Formula & Symmetry & Case & expt. & Method & Computed band-gap energy [eV] \\
\hline
TiTaMnNi & F$\bar{4}$3m & (001) biaxial strain, ε = -0.5% & - & r2SCAN & 0.00 \\
MgY$_3$Ga$_2$ & P4/mmm & - & - & HSE06 & 0.00 \\
PtTiGeSi & Pmn2$_1$ & - & - & HSE06 & 0.00 \\
Cu$_4$Sn & I4/m & (001) biaxial strain, ε = -0.8% & - & optB88-vdW & 0.00 \\
NiCuTe & F$\bar{4}$3m & (001) biaxial strain, ε = -1% & - & HISS+SOC & 0.00 \\
P2Se5 & Fdd2 & - & - & HISS & 2.52 \\
InGa$_4$P$_5$ & R3m & ε_[0001] = -1%, uniaxial & - & SG4 & 1.07 \\
Ca$_3$PdAl$_3$Ge$_2$ & P$\bar{6}$2m & - & - & PBEsol & 0.00 \\
F & C2/m & at p = 4.5 GPa & - & DD-r2SCANH & 10.12 \\
MgO2 & Pa-3 & - & MgO2 (Pa-3): optical gap 4.41 eV (nanostructure, UV-Vis absorption) & M11 & 12.22 \\
ZnTe & F-43m & -1.2% uniaxial strain along [110] & unstrained ZnTe (cubic, F-43m): band gap 2.26 eV (300 K) & SCAN & 1.53 \\
LaInN & P4/nmm & - & - & r2SCAN+rVV10 & 0.00 \\
Sc$_6$Al$_2$NO & Fm$\bar{3}$m & - & - & PBEsol & 0.00 \\
RbKPtC$_2$ & P3m1 & - & - & HSE06 & 1.77 \\
NbCo$_3$Al$_2$ & P4/mmm & at p = 5 GPa & - & HSE06 & 0.00 \\
GeSi$_3$ & C2/m & cell parameters taken from SnSi$_3$ & - & HSE06 & 1.22 \\
MgIn$_2$GeN$_4$ & I$\bar{4}$ & - & - & DD-r2SCANH & 2.16 \\
MgNb2O6 & Amm2 & on the lattice of MgV2O6 & unstrained MgNb2O6 (Pbcn): optical gap 4.2 eV (single crystal, 15 K, optical absorption edge) & HISS & 5.71 \\
TaNbCo$_6$Al$_4$ & I4/mmm & (001) plane strained biaxially by -2.25%, remaining dimensions unchanged & - & r2SCAN & 0.00 \\
ZnGa$_3$ & P$\bar{6}$m2 & cell parameters taken from ZnAl$_3$ & - & HISS & 0.00 \\
BiSbOS$_2$ & Ima2 & cell parameters taken from YBiOS$_2$ & - & DSH & 1.25 \\
Ga$_2$BP$_3$ & P3m1 & ε_[0001] = +2.4%, uniaxial & - & B3LYP & 2.09 \\
Pb2SeTe & P-3m1 & - & PbSe0.5Te0.5 (alloy, Fm-3m): band gap 0.3 eV (300 K, optical gap) & evGW0@PBEsol & 1.26 \\
Pt2SnPb & P-6m2 & - & - & MS-B86bl & 0.00 \\